Computed values

Compound & Symmetry & Method & V/N [Å³ per atom] & observed \\
\hline
tetragonal γ-lithium metaaluminate & - & MS2 & 10.3 & volume 10.52 Å³/atom (diffraction) \\
pyrite FeS2 & Pa-3 & r2SCAN+rVV10 & 13.0 & volume 13.24 Å³/atom (diffraction) \\